First-principles data

## AsBIn4P2Sb2 (space group #8)
PET-MAD-S 1.6+D3(BJ) (machine-learned potential) results
longitudinal sound velocity vl (polycrystalline): 4.370 km s⁻¹
aggregate shear-wave velocity VS: 2.393 km s⁻¹
Debye temperature from elastic constants: 269.5 K

## RhSn2 (space group #225), +2% biaxial strain in the (001) plane, other dimensions held
DFT (r2SCAN) results
average nearest-neighbor distance: 2.785 Å
minimum first-shell distance around Sn: 2.785 Å
longest Sn–neighbour distance in the first coordination sphere: 2.785 Å

## CaClNSr (space group #166)
DFT (PBEsol) results
total (electronic + ionic) dielectric constant: 14.6

## MgSrZn (space group #129)
hybrid DFT (HSE06) results
bulk modulus K: 27 GPa

## BiLiTe2 (space group #166)
DFT (LDA) results
C13: 24.90 GPa
C33: 53.96 GPa
C44: 24.91 GPa
Poisson's ratio from the Hill-averaged bulk and shear moduli: 0.252
longitudinal sound velocity vl (polycrystalline): 3.101 km s⁻¹
aggregate shear-wave velocity VS: 1.786 km s⁻¹

## CrMn2Ni (space group Fm-3m), +2.4% biaxial strain in the (001) plane
DFT (r2SCAN) results
total magnetic moment per atom: 3.00 μ_B/atom

## AsNbP (space group #12), +1.2% shear strain between [001] and [010]
SevenNet-0 (machine-learned potential) results
strain energy: 0.325 meV per atom
shear stress σs: 0.501 GPa

## molybdenum dinitride (MoN2) (space group #194), at 15 GPa
B3LYP results
theoretical band gap: 2.16 eV

## CdMg3STe3 (space group #160)
hybrid DFT (HSE06) results
lowest optical phonon frequency at Γ (imaginary shown as negative): 51.78 cm⁻¹

## AlCuNiTa (space group #216)
hybrid DFT (HSE06) results
mean atomic volume: 13.5 Å3/atom

## chromium(II) oxide (CrO) (space group #131)
WC results
remark: not the ground state; without LO-TO splitting
ω_max(Γ): 638 cm⁻¹

## MoTaTiW (space group #99)
DFT (PBEsol) results
room-temperature resistivity: 14.2 μΩ cm

## Ir3Ru (space group #123)
BEEF-vdW results
electronic density of states near the Fermi level (within about 0.2 eV): 0.991 states/eV per atom
⟨vF⟩: 5.954 10⁵ m/s

## AgInSb (space group #46)
DFT (PBEsol) results
mean atomic volume: 22.8 Å3/atom

## AsBaF (space group #63), +2% biaxial strain in the (001) plane
hybrid DFT (HSE06) results
strain energy: 5.789 meV per atom
⟨σ∥⟩ (tension positive): 1.806 GPa

## ZrCu2Al (space group P63/mmc)
hybrid DFT (HSE06) results
electronic density of states near the Fermi level (within about 0.2 eV): 0.264 states/eV per atom

## scandium monosulfide (ScS) (space group #187), on the lattice of ScSe
DFT (PBEsol) results
remark: doubtful
room-temperature resistivity: 85.0 μΩ cm
experimental value: unstrained ScS (Fm-3m): resistivity 20 μΩ cm (300 K)

## Ir2Mg3Rh (space group #123)
MS-B86bl results
electronic density of states near the Fermi level (within about 0.2 eV): 0.757 states/eV per atom

## Al7AuBa2 (space group #115)
DFT (r2SCAN) results
remark: doubtful
room-temperature resistivity: 59.0 μΩ cm

## BrINiSe6 (space group #1)
r2SCAN+rVV10 results
mean atomic volume: 26.9 Å3/atom

## MgCdZnSe3 (space group P3m1)
hybrid DFT (HSE06) results
mean atomic volume: 26.1 Å3/atom

## HfS6Sn2 (space group #148)
PET-OMat-S+D3(BJ) (machine-learned potential) results
lowest optical phonon frequency at Γ (imaginary shown as negative): 38.66 cm⁻¹

## Mg6HfO8 (space group Fm-3m)
r2SCAN+D3(BJ) results
E_f: -3.07 eV atom⁻¹

## CCo2RuSc (space group #123), -2% biaxial strain in the (001) plane
DFT (r2SCAN) results
total magnetic moment per atom: 0.22 μ_B/atom

## AuTa (space group #129)
hybrid DFT (HSE06) results
E_f: -0.07 eV atom⁻¹

## 3R-WS2 (space group R3m), -1.2% uniaxial strain along [1-100]
SCAN+rVV10 results
mean atomic volume: 17.8 Å3/atom
experimental value: unstrained WS2 (R3m): volume 17.74 Å³/atom (diffraction)

## Li3SbS4 (space group P-43m), +1% biaxial strain in the (001) plane
DFT (r2SCAN) results
mass density: 2.575 g/cm^3
average nearest-neighbor distance: 2.389 Å
minimum first-shell distance around Sb: 2.356 Å
longest Sb–neighbour distance in the first coordination sphere: 2.356 Å
out-of-plane strain normal to (001): -1.155 %

## CuGe2Ta (space group #129)
TM results
remark: doubtful: the cell isn't fully relaxed
mean atomic volume: 14.8 Å3/atom

## AuHf (space group #129)
DFT (r2SCAN) results
theoretical band gap: 0.00 eV

## HfTeH2 (space group R3m)
PET-OMAD-S (machine-learned potential) results
mean atomic volume: 13.2 Å3/atom

## IrO2 (space group P42/mnm)
optB88-vdW results
remark: doubtful: the result may have an error that comes from the set-up or the analysis
lowest optical phonon frequency at Γ (imaginary shown as negative): 79.17 cm⁻¹

## Cs2H6InNa (space group #225)
PET-MAD-S 1.6+D3(BJ) (machine-learned potential) results
E_f: -0.21 eV atom⁻¹